Computed values

Q: What does DFT (PBE) give for Sn₂CO₆ (C222)?
A: The volume per atom is 16.9 A^3/atom.

Task: estimate the r2SCAN+rVV10 result for Cu₂SnHfO₄ (copper tin hafnium oxide) (Cm).
Answer: near-Fermi-level density of states (DOS, window half-width ≈ 0.2 eV) 0.189 states/eV per atom

Q: What does DFT (PBEsol) give for lisitsynite (KBSi₂O₆) (-3% uniaxial strain along [001])?
A: The calculated minimum direct band gap is 5.499 eV.

Task: estimate the DFT (PBE) result for hafnium titanate (I4̄m2) (+1.5% biaxial strain in the (110) plane).
Answer: total energy per atom referenced to zero strain 3.266 meV per atom and avg. in-plane stress (+ = tension) 2.919 GPa

Task: estimate the AM05 result for PbGePBi (R3m) (on the lattice of PbSnPBi).
Answer: near-Fermi-level density of states (DOS, window half-width ≈ 0.2 eV) 0.392 states/eV per atom and average Fermi velocity 6.801 10⁵ m/s

Q: What does rev-vdW-DF2 give for GeSc₄Te₇ (P3̄m1) (+1.6% biaxial strain in the (0001) plane)?
A: The calculated E_g is 0.47 eV.

Task: estimate the PBE+D3(BJ) result for P2Se3 (P21/c) (+2.4% uniaxial strain along [100]).
Answer: calculated E_g 0.72 eV

Task: estimate the WC result for CoCu2 (I4/mmm) (+1% biaxial strain in the (110) plane).
Answer: near-Fermi-level density of states (DOS, window half-width ≈ 0.2 eV) 0.803 states/eV per atom, average Fermi velocity 3.585 10⁵ m/s, spin polarization near E_F -60.24 % and maximum site-projected spin moment 1.613 Bohr magnetons

Task: estimate the DFT (PBEsol) result for NiS (Cmc21).
Answer: volume per atom 15.3 A^3/atom
Experimentally, NiS (R3m) has a volume of 13.96 Å³/atom (diffraction).

Q: What does r2SCAN meta-GGA give for AgFeZn₂F₇ (silver iron zinc fluoride) (Imma)?
A: The net magnetization is 0.00 Bohr magnetons per atom.

Q: What does DFT (PBEsol) give for CoCuTe₄ (cobalt copper telluride) (P2₁/c) (+1.5% biaxial strain in the (001) plane)?
A: The volume per atom is 21.8 A^3/atom.

Task: estimate the r2SCAN meta-GGA result for MgVAsO₆ (Cm) (at 1.5 GPa).
Answer: maximum distance from As to its first-shell neighbors 1.899 angstrom and dilatation ΔV/V -11.02 %

Q: What does DFT-LDA give for δ-titanium(II) hydride (Fm3̄m)?
A: The near-Fermi-level density of states (DOS, window half-width ≈ 0.2 eV) is 0.555 states/eV per atom and the average Fermi velocity is 1.973 10⁵ m/s.

Task: estimate the DFT (PBEsol) result for rubidium hydroxide (P2₁/m) (+1.6% biaxial strain in the (001) plane, other dimensions held).
Answer: calculated E_g 2.81 eV

Task: estimate the PET-OMat-S (machine-learned potential) result for PbSi₄C₅ (R3m).
Answer: volume per atom 11.9 A^3/atom

Task: estimate the GLLB-SC result for MgZnTi₂O₆ (magnesium zinc titanium oxide) (R3) (+1% biaxial strain in the (0001) plane, other dimensions held).
Answer: calculated minimum direct band gap 5.435 eV